First-principles data

With r2SCAN+rVV10, we obtain for NaSnCl3 in Cmc21 (remark: without LO-TO splitting) a maximum zone-center phonon frequency (no LO-TO splitting) of 255 cm⁻¹.
Measurements on unstrained CuAlO2 (delafossite, R-3m) find a highest zone-centre phonon of 767 cm⁻¹ (powder, Raman spectroscopy). With rigid-ion Morse (force field), we obtain for 2H-copper aluminum oxide (-0.8% biaxial strain in the (10-10) plane) (remark: without LO-TO splitting) a maximum zone-center phonon frequency (no LO-TO splitting) of 1016 cm⁻¹.
With PBEsol, we obtain for barium nickelate in P63mc, hexagonal (remark: without LO-TO splitting) a maximum zone-center phonon frequency (no LO-TO splitting) of 641 cm⁻¹.
In the lab, unstrained InS (Pnnm) shows a highest zone-centre phonon of 317.6 cm⁻¹ (single crystal, 300 K, Raman scattering). With PBEsol, we obtain for indium monosulfide in Pnnm, orthorhombic (+1% biaxial strain in the (001) plane, other dimensions held) (remark: without LO-TO splitting) a maximum zone-center phonon frequency (no LO-TO splitting) of 314 cm⁻¹.
With PBEsol, we obtain for YPd4Ag in F-43m, cubic (remark: without LO-TO splitting) a maximum zone-center phonon frequency (no LO-TO splitting) of 308 cm⁻¹.
Calculations on IrIn6 in P4/mmm, tetragonal (at 1 GPa) with MACE-MPA-0 (machine-learned potential) (remark: without LO-TO splitting) yield a maximum zone-center phonon frequency (no LO-TO splitting) of 151 cm⁻¹.
With r2SCAN, we obtain for Ag4Li2InGa in P4/mmm (remark: without LO-TO splitting) a maximum zone-center phonon frequency (no LO-TO splitting) of 339 cm⁻¹.
With Stillinger-Weber (force field), we obtain for Hg3ZnSe2Te2 in R3m, rhombohedral (remark: without LO-TO splitting) a maximum zone-center phonon frequency (no LO-TO splitting) of 295 cm⁻¹.
Calculations on In2Al2PSb3 in R3m, rhombohedral (on the lattice of In2Ga2PSb3) with PBEsol (remark: without LO-TO splitting) yield a maximum zone-center phonon frequency (no LO-TO splitting) of 414 cm⁻¹.
Calculations on V4RhAu3 in I4/mmm, tetragonal with SevenNet-0 (machine-learned potential) (remark: without LO-TO splitting) yield a maximum zone-center phonon frequency (no LO-TO splitting) of 188 cm⁻¹.
Calculations on GaAl3BAs5 in R3m, rhombohedral with PBEsol (remark: without LO-TO splitting) yield a maximum zone-center phonon frequency (no LO-TO splitting) of 632 cm⁻¹.
With PBEsol, we obtain for Zr4NiPd in I422, tetragonal (remark: without LO-TO splitting) a maximum zone-center phonon frequency (no LO-TO splitting) of 240 cm⁻¹.
Calculations on Zr2SSeTe2 in P3m1 (+1% uniaxial strain along [11-20], other dimensions held) with rVV10 (remark: without LO-TO splitting) yield a maximum zone-center phonon frequency (no LO-TO splitting) of 271 cm⁻¹.
Calculations on Zr3W3Ge2Si in P-62m, hexagonal with MACE-MPA-0 (machine-learned potential) (remark: without LO-TO splitting) yield a maximum zone-center phonon frequency (no LO-TO splitting) of 430 cm⁻¹.
With WC, we obtain for ZnLaAg2 in R-3m (on the lattice of MgLaAg2) (remark: without LO-TO splitting) a maximum zone-center phonon frequency (no LO-TO splitting) of 152 cm⁻¹.
With PBEsol, we obtain for hexagonal Al4SiC4 (-0.75% biaxial strain in the (0001) plane) (remark: without LO-TO splitting) a maximum zone-center phonon frequency (no LO-TO splitting) of 886 cm⁻¹.
With r2SCAN, we obtain for VNb in Cmmm (remark: without LO-TO splitting) a maximum zone-center phonon frequency (no LO-TO splitting) of 242 cm⁻¹.
Calculations on Cd3ZnSe3Te in Pm, monoclinic with r2SCAN (remark: without LO-TO splitting) yield a maximum zone-center phonon frequency (no LO-TO splitting) of 207 cm⁻¹.
With PBEsol, we obtain for PdAuZn in Cm, monoclinic (-2.25% biaxial strain in the (001) plane) (remark: without LO-TO splitting) a maximum zone-center phonon frequency (no LO-TO splitting) of 209 cm⁻¹.
With HSE06, we obtain for NbInO2 in R-3m, rhombohedral (remark: without LO-TO splitting) a maximum zone-center phonon frequency (no LO-TO splitting) of 483 cm⁻¹.
With LDA, we obtain for SrPdP in I41md (remark: without LO-TO splitting) a maximum zone-center phonon frequency (no LO-TO splitting) of 331 cm⁻¹.
With r2SCAN, we obtain for GaAlN2 in Pmn21, orthorhombic (remark: without LO-TO splitting) a maximum zone-center phonon frequency (no LO-TO splitting) of 734 cm⁻¹.
Experiment gives unstrained GdAsO4 (I41/amd) a highest zone-centre phonon of 887 cm⁻¹ (polarised Raman). With PET-OMat-S (machine-learned potential), we obtain for gadolinium arsenate in I41/amd, tetragonal (+3.38% shear strain between [110] and [001]) (remark: without LO-TO splitting) a maximum zone-center phonon frequency (no LO-TO splitting) of 828 cm⁻¹.
Calculations on Cs3SbS3 in R3m, rhombohedral with r2SCAN (remark: without LO-TO splitting) yield a maximum zone-center phonon frequency (no LO-TO splitting) of 337 cm⁻¹.
With r2SCAN+D3(BJ), we obtain for indium bismuthide in P4/nmm, tetragonal (remark: without LO-TO splitting) a maximum zone-center phonon frequency (no LO-TO splitting) of 137 cm⁻¹.
With r2SCAN, we obtain for Cs4Na2Li2TeSe3 in Fmm2 (at 4.5 GPa) (remark: without LO-TO splitting) a maximum zone-center phonon frequency (no LO-TO splitting) of 338 cm⁻¹.
Calculations on Sc2AsTe in P63/mmc, hexagonal (-3% biaxial strain in the (0001) plane, other dimensions held) with PBEsol (remark: without LO-TO splitting) yield a maximum zone-center phonon frequency (no LO-TO splitting) of 290 cm⁻¹.
Calculations on Ca4N2ClI in P-6m2, hexagonal (-2% uniaxial strain along [11-20]) with r2SCAN (remark: without LO-TO splitting) yield a maximum zone-center phonon frequency (no LO-TO splitting) of 503 cm⁻¹.
With r2SCAN, we obtain for Nb6Cu3Ag in Amm2, orthorhombic (-2.25% biaxial strain in the (010) plane, other dimensions held) (remark: without LO-TO splitting) a maximum zone-center phonon frequency (no LO-TO splitting) of 268 cm⁻¹.
Calculations on C3S2 in Cmce with r2SCAN+D3(BJ) (remark: without LO-TO splitting) yield a maximum zone-center phonon frequency (no LO-TO splitting) of 2197 cm⁻¹.
With PET-OMat-S (machine-learned potential), we obtain for TiPd7 in Fm-3m (remark: without LO-TO splitting) a maximum zone-center phonon frequency (no LO-TO splitting) of 222 cm⁻¹.
Calculations on In6N3PAs2 in P31m, trigonal (at 6 GPa) with PET-MAD-S 1.6 (machine-learned potential) (remark: without LO-TO splitting) yield a maximum zone-center phonon frequency (no LO-TO splitting) of 542 cm⁻¹.